Calculated properties

DFT (r2SCAN) gives LaPbAlHfO6 (space group F-43m) a calculated smallest direct gap of 3.740 eV.
PBE0@PBE gives 3R-MoSSe a calculated smallest direct gap of 2.882 eV.
B3LYP predicts that AgInBr$_{2}$ (space group P-3m1, No. 164) has a calculated smallest direct gap of 2.992 eV.
In experiments on In0.5Ga0.5N (alloy, wurtzite, P63mc), the band gap is 1.75 eV (film, 295 K, optical absorption). HSE06@PBE gives InGaN2 (space group P3m1) (+2.4% uniaxial strain along [0001]) a calculated smallest direct gap of 1.157 eV.
DFT (PBE) predicts that ordered In$_{0.25}$Ga$_{0.25}$Al$_{0.5}$N (space group Cm, monoclinic) (+1.6% (001) biaxial strain, out-of-plane dimension fixed) has a calculated smallest direct gap of 1.639 eV.
DFT (PBEsol) gives CdHF (space group F-43m, No. 216) a calculated smallest direct gap of 2.100 eV.
HSE06@PBE gives YAl5N6 (space group P3m1) a calculated smallest direct gap of 3.926 eV.
DFT (r2SCAN) gives a freestanding sheet of Sb$_{2}$Te$_{3}$ (strained -1.5% along both in-plane axes) a calculated smallest direct gap of 1.018 eV.
DFT (r2SCAN) gives KMgLaH$_{6}$ (space group P3m1, No. 156) (in the KMgYH$_{6}$ lattice) a calculated smallest direct gap of 3.466 eV.
r2SCAN0 gives LiCaGaAs2 (space group P3m1) (-2.4% biaxial strain in the (0001) plane) a calculated smallest direct gap of 1.443 eV.
HSE06@PBE gives a freestanding sheet of PbP a calculated smallest direct gap of 1.042 eV.
rSCAN gives CaTaSbO$_{6}$ (space group F-43m, No. 216) a calculated smallest direct gap of 3.740 eV.
As measured, MgSc2S4 (Fd-3m) has a band gap of 3.0 eV (powder, 300 K, optical). hybrid DFT (HSE06) predicts that MgSc2S4 (space group Fd-3m) has a calculated smallest direct gap of 2.617 eV.
DFT (PBE) predicts that PbZnF$_{4}$ (space group Cmmm, No. 65) has a calculated smallest direct gap of 3.523 eV.
HSE06+D3(BJ) predicts that YSc$_{2}$GaN$_{4}$ (space group R3m, No. 160) has a calculated smallest direct gap of 2.605 eV.
As measured, PbSnO3 (Fd-3m) has a band gap of 2.8 eV (powder, UV-vis diffuse reflectance). GW (G0W0@PBE) gives PbSnO$_{3}$ (space group Amm2, No. 38) a calculated smallest direct gap of 3.151 eV.
Measurements on HfO2 (phase not stated) find a smallest direct gap of 5.9 eV. PBE+D3(BJ) predicts that HfO$_{2}$ (space group P-3m1, No. 164) has a calculated smallest direct gap of 4.920 eV.
PBE0@PBE gives HfSi5N8 (space group I-4) (+0.8% uniaxial strain along [001]) a calculated smallest direct gap of 5.542 eV.
PBE0 gives RbO3Cl (space group R3m) (+1.6% uniaxial strain along [1-100]) a calculated smallest direct gap of 7.749 eV.
hybrid DFT (HSE06) predicts that TiPtGe (space group F-43m, No. 216) (in the HfPtGe lattice) has a calculated smallest direct gap of 2.245 eV.
DFT (LDA) predicts that Rb$_{2}$O (space group R-3m, No. 166) has a calculated smallest direct gap of 0.471 eV.
DFT (PBE) predicts that KNaMg$_{2}$As$_{2}$ (space group P4mm, No. 99) (biaxially strained by +1.5% in the (100) plane) has a calculated smallest direct gap of 0.769 eV.
hybrid DFT (HSE06) gives In$_{3}$AlP$_{3}$As (space group P3m1, No. 156) (uniaxial strain ∥ [0001]: +0.75%) a calculated smallest direct gap of 1.332 eV.
Measurements on HfSe2 (1T, P-3m1) find a smallest direct gap of 2.02 eV (reflectivity). DFT (r2SCAN) gives HfSe$_{2}$ (space group I-42d, No. 122) a calculated smallest direct gap of 2.542 eV.
DFT (PBEsol) predicts that Si$_{5}$GeN$_{8}$ (space group Cc, No. 9) (uniaxial strain ∥ [100]: -2.4%) has a calculated smallest direct gap of 4.292 eV.
hybrid DFT (HSE06) gives RuSi (space group P2$_{1}$3, No. 198) (in the FeSi lattice) (remark: doubtful: the step to a band edge, which was taken from another method's bands, may not hold here) a calculated smallest direct gap of 0.606 eV.
HSE06@PBE predicts that aluminum chloride (space group Cmcm, orthorhombic) has a calculated smallest direct gap of 4.445 eV.
PBE+D3(BJ) predicts that SeS$_{2}$ (space group C2, No. 5) (biaxially strained by -2% in the (010) plane) has a calculated smallest direct gap of 1.727 eV.
As measured, WO3 (P21/c) has a smallest direct gap of 3.5 eV (direct optical gap, photoelectrochemical). B3PW91 predicts that WO3 (space group Pm-3m) has a calculated smallest direct gap of 3.158 eV.
GW (G0W0@PBE) predicts that Li$_{3}$OBr (space group Pm-3m, No. 221) (in the Li$_{3}$OCl lattice) has a calculated smallest direct gap of 6.471 eV.
DFT (PBE) gives Hf$_{5}$S$_{2}$Se$_{8}$ (space group P-3m1, No. 164) (P-3m1 chemical order, 10% hetero-pairs) a calculated smallest direct gap of 1.236 eV.
DFT (r2SCAN) predicts that SnGeSi2O8 (space group C2) (+2% biaxial strain in the (010) plane) has a calculated smallest direct gap of 4.116 eV.